Computed values

r2SCAN run on Na3Li2BaNbNiAs4 (space group P1) finished: volume = 22 Å³/atom
r2SCAN run on CuBe3AlO5 (space group R3m) finished: volume = 8 Å³/atom
r2SCAN run on hexagonal dilithium peroxide (space group P63/mmc) finished: volume = 8 Å³/atom [experiment: volume 8.47 Å³/atom (diffraction)]
r²SCAN+U run on Na6Cu3Ti2GeO12 (space group P-1) finished: volume = 10 Å³/atom
PBEsol run on Hf2O (space group P-31m) finished: volume = 15 Å³/atom
r²SCAN+rVV10 run on CsGeCl3 (cesium trichlorogermanate) (space group P21/c) finished: volume = 32 Å³/atom
r2SCAN run on Nd2ReC2 (space group Pnma) finished: volume = 18 Å³/atom
r2SCAN run on WAl2C2 (space group P-6m2) finished: volume = 12 Å³/atom
r2SCAN run on Zr8N9 (space group P-31m) finished: volume = 13 Å³/atom
r²SCAN+rVV10 run on wurtzite MgSe (space group P63mc) finished: volume = 26 Å³/atom
r2SCAN run on ScHS (space group P42mc) finished: volume = 12 Å³/atom
r²SCAN+rVV10 run on Hf3Bi (space group I-4) finished: volume = 23 Å³/atom
HSE06 run on Mg2WBe3C4 (space group P-3m1) finished: volume = 10 Å³/atom
r2SCAN run on CuBe2 (space group I4/mmm) finished: volume = 9 Å³/atom
r²SCAN+U run on RbNiO2 (space group Pbca) finished: volume = 16 Å³/atom
r²SCAN+U run on Cs3CuO3 (space group C2/m) finished: volume = 23 Å³/atom